First-principles data

formula & symmetry & theory & result & measured \\
\hline
zircon-type BO$_4$Ta & - & PBEsol & ρ$_{calc}$ 8.004 g/cm^3; nearest-neighbor distance averaged over all atoms 1.566 Å; a-axis length 6.221 Å; c lattice constant 5.484 Å; mean interatomic distance between tantalum and its 8 nearest neighbouring atoms 2.069 Å & density 7.86 g/cm³ (behierite), a = 6.213, c = 5.486 Å (diffraction) \\
GePt$_2$Si & #26 & PBEsol & ρ$_{calc}$ 13.10 g/cm^3; nearest-neighbor distance averaged over all atoms 2.437 Å; a-axis length 3.658 Å; unit-cell edge length b 6.010 Å; c lattice constant 5.658 Å; mean interatomic distance between silicon and its 8 nearest neighbouring atoms 2.648 Å & - \\
GeO$_8$Si$_2$Ti & #5 & r2SCAN & ρ$_{calc}$ 2.666 g/cm^3; nearest-neighbor distance averaged over all atoms 1.645 Å; a-axis length 7.293 Å; unit-cell edge length b 7.278 Å; c lattice constant 7.151 Å; ∠(a, c) of the conventional cell 90.88 deg & - \\
orthorhombic BaCl2 & Pnma & PBEsol & ρ$_{calc}$ 4.079 g/cm^3; nearest-neighbor distance averaged over all atoms 3.080 Å; a-axis length 7.766 Å; unit-cell edge length b 4.678 Å; c lattice constant 9.334 Å; mean interatomic distance between chlorine and its 3 nearest neighbouring atoms 3.119 Å & density 3.888 g/cm³ (orthorhombic C23), a = 7.878, b = 4.736, c = 9.436 Å (polycrystal, 295 K, X-ray diffraction, on the paper's own axes) \\
AlAsInSb & #31 & r2SCAN & ρ$_{calc}$ 4.935 g/cm^3; nearest-neighbor distance averaged over all atoms 2.569 Å; a-axis length 4.303 Å; unit-cell edge length b 8.713 Å; c lattice constant 6.075 Å; mean interatomic distance between antimony and its 4 nearest neighbouring atoms 2.760 Å & - \\
GeN$_8$Si$_5$ & #166 & PBEsol & ρ$_{calc}$ 4.465 g/cm^3; nearest-neighbor distance averaged over all atoms 1.822 Å; a-axis length 5.542 Å; c lattice constant 13.64 Å; mean interatomic distance between germanium and its 4 nearest neighbouring atoms 1.957 Å; mean interatomic distance between silicon and its 4 nearest neighbouring atoms 1.849 Å & - \\
L12 CuNi$_3$ & - & PBEsol & ρ$_{calc}$ 9.399 g/cm^3; nearest-neighbor distance averaged over all atoms 2.464 Å; a-axis length 3.485 Å; mean interatomic distance between nickel and its 12 nearest neighbouring atoms 2.464 Å; mean interatomic distance between copper and its 12 nearest neighbouring atoms 2.464 Å & - \\
BiGe$_4$Sb$_3$Te$_{10}$ & #6 & PBE & ρ$_{calc}$ 6.005 g/cm^3; nearest-neighbor distance averaged over all atoms 2.868 Å; a-axis length 9.778 Å; unit-cell edge length b 6.021 Å; c lattice constant 10.06 Å; ∠(a, c) of the conventional cell 91.85 deg & - \\
barium zirconium aluminum silicide (BaZrAl$_4$Si$_4$) & #10 & PBE & ρ$_{calc}$ 3.547 g/cm^3; nearest-neighbor distance averaged over all atoms 2.587 Å; a-axis length 6.923 Å; unit-cell edge length b 4.181 Å; c lattice constant 7.261 Å; ∠(a, c) of the conventional cell 90.44 deg & - \\
Hf2CoPt3Si4 & Cm & PBEsol & ρ$_{calc}$ 12.35 g/cm^3; nearest-neighbor distance averaged over all atoms 2.403 Å; a-axis length 10.84 Å; unit-cell edge length b 3.803 Å; c lattice constant 7.773 Å; ∠(a, c) of the conventional cell 110.9 deg & - \\
seifertite (O$_2$Si) & - & r2SCAN & ρ$_{calc}$ 4.342 g/cm^3; nearest-neighbor distance averaged over all atoms 1.765 Å; a-axis length 4.072 Å; unit-cell edge length b 5.031 Å; c lattice constant 4.486 Å; mean interatomic distance between silicon and its 6 nearest neighbouring atoms 1.783 Å & density 4.3 g/cm³ (seifertite), a = 4.099, b = 5.018, c = 4.547 Å (powder, on the paper's own axes) \\
HfGeSi4N8 & Pm & PBEsol & ρ$_{calc}$ 4.810 g/cm^3; nearest-neighbor distance averaged over all atoms 1.762 Å; a-axis length 7.852 Å; unit-cell edge length b 3.009 Å; c lattice constant 7.871 Å; ∠(a, c) of the conventional cell 118.0 deg & - \\